Computed values

| compound | symmetry | system | experiment | method | remark | result |
|---|---|---|---|---|---|---|
| chromium tantalate (CrTaO4) | I41md | - | CrTaO4 (alloy, P42/mnm): band gap = 2.82 eV (UV-vis diffuse reflectance) | HSE06 | - | calculated least direct gap 4.04 eV; calculated band gap with spin-orbit coupling 4.00 eV |
| silver antimonide (AgSb3) | R-3m | (10-11) surface plane | - | r2SCAN+rVV10 | perhaps lowered by a distortion | surface energy 0.59 J/m² |